DFT-r2SCAN run on tetragonal PbAl2ZrO6 in P4/mmm, #123 finished: theoretical bandgap = 2.20 eV
SCAN run on hexagonal YTe in P-6m2, #187 finished: theoretical bandgap = 0.00 eV [measured: YTe (Fm-3m): band gap = 0 eV (a metal, no gap)]
DFT-PBE run on rhombohedral Li2TaSbO6 in R3, #146, under biaxial strain of -1% in the (0001) plane finished: theoretical bandgap = 3.25 eV
HSE06@PBE run on tetragonal NaI in I41/amd, #141 finished: theoretical bandgap = 3.49 eV [measured: NaI (Fm-3m): band gap = 5.9 eV (at an uncertain temperature)]
DFT-PBEsol run on Ti6CN5 in C2/m, +2.25% biaxial strain in the (100) plane, other dimensions held finished: theoretical bandgap = 0.00 eV
PBE+D4 run on zinc blende CdSe finished: theoretical bandgap = 0.55 eV [measured: band gap = 1.7 eV (zincblende, 300 K)]
DFT-PBE run on rock salt CaTe finished: theoretical bandgap = 1.55 eV [measured: optical gap = 4.1 eV]
HSEsol run on Cd2Mg3S3Se2 in R3m finished: theoretical bandgap = 2.77 eV
AM05 run on cubic perovskite CsGeBr3 finished: theoretical bandgap = 0.50 eV
HSE06@PBE run on SnSe, 2D sheet finished: theoretical bandgap = 1.11 eV
GW (G0W0@PBE) run on orthorhombic SnSiO4 in Cmmm, #65, under biaxial strain of -1% in the (001) plane finished: theoretical bandgap = 4.34 eV
DFT-r2SCAN run on cubic Mg2CdPb in F-43m, #216, using the Li2CdPb cell parameters finished: theoretical bandgap = 0.00 eV
r2SCAN+D3(BJ) run on cubic CsPbBr3 finished: theoretical bandgap = 1.87 eV
DFT-PBEsol run on tetragonal SrCaZr2O6 in P4/mmm, #123 finished: theoretical bandgap = 3.30 eV
LDA (VWN) run on trigonal GeSn2S3Se3 in P3m1, #156 finished: theoretical bandgap = 0.00 eV
DFT (LDA) run on orthorhombic Ga3AlP3Sb in Amm2, #38 (remark: doubtful: so small a gap may close between the k-points) finished: theoretical bandgap = 0.09 eV